Computed values

formula; symmetry; system; theory; remark; result; measured
Mg3Hg2Se5; I-4m2, tetragonal; -; r²SCAN; -; "stiffness matrix element C13 44.19 GPa; stiffness matrix element C33 59.26 GPa; stiffness matrix element C44 23.80 GPa; polycrystalline Poisson's ratio ν (Hill average) 0.356; longitudinal wave speed cL in a polycrystal 3.692 km s⁻¹; shear sound speed (polycrystalline) 1.747 km s⁻¹"; -
MnFe2Pt2Pd5; P4mm, tetragonal; -2.4% biaxial strain in the (001) plane; GGA-PBEsol; -; "unit cell dimension a 2.671 Å; lattice parameter c 19.30 Å; ρ 13.14 g cm⁻³; mean nearest-neighbour distance 2.635 Å; shortest Fe–neighbor distance in the first coordination shell 2.611 Å; longest Fe–neighbour distance in the first coordination sphere 2.671 Å"; -
RaPbCl6; R-3, rhombohedral; on the lattice of RaSnCl6; GGA-PBEsol; -; me* 1.10 m₀; -
Sc2GaSb; Cmcm, orthorhombic; -3.6% uniaxial strain along [001]; HSE; -; computed VBM–CBM gap 0.0 eV; -
AuAlO2; Pna2_1, orthorhombic; on the lattice of AgAlO2; HSE; -; computed smallest valence-to-conduction band gap at the same k-point 2.396 eV; -
CeCoNiP2; P4/nmm, tetragonal; -; GGA-PBEsol; -; average volume per atom 14 Å³ per atom; -
TiWRu3Co2Ni; I212121; at 2 GPa; SCAN; -; average DOS within approximately ±0.4 eV of the Fermi level 0.893 states/eV per atom; -
layered perovskite Sr2MoO4; -; +3.6% shear strain between [110] and [001]; r²SCAN+rVV10; -; average DOS within approximately ±0.2 eV of the Fermi level 0.337 states/eV per atom; -
C12H16NiO2S8; P-1; at 4 GPa; DD-r²SCANH; -; computed VBM–CBM gap 1.1 eV; -
CsReF6; R-3, rhombohedral; -; r²SCAN; -; average volume per atom 18 Å³ per atom; volume 18.11 Å³/atom (diffraction)
V5W2; I4/mmm, tetragonal; -; PET-OMat-S (machine-learned potential); without LO-TO splitting; maximum zone-center phonon frequency (no LO-TO splitting) 274 1/cm; -
TaNbO5; Pm, monoclinic; +1.6% biaxial strain in the (001) plane; GGA-PBEsol; -; average volume per atom 14 Å³ per atom; -
La4GeSi3; Pmm2; -1.5% biaxial strain in the (001) plane; HSE; -; average volume per atom 25 Å³ per atom; -
famatinite-type Cu3AsSe4; -; -; GGA-PBEsol; -; average volume per atom 21 Å³ per atom; -
MnNiSeS; Pmm2, orthorhombic; +1% uniaxial strain along [010]; rev-vdW-DF2; -; "average DOS within approximately ±0.2 eV of the Fermi level 0.579 states/eV per atom; ⟨vF⟩ 2.913 10⁵ m/s; total energy per atom referenced to zero strain 0.643 meV per atom; uniaxial stress (+ tensile, − compressive) 1.246 GPa"; -
Zr2IrCo; R-3m, rhombohedral; -; HSE12s; -; magnetic moment per atom 0.0 μB/atom; -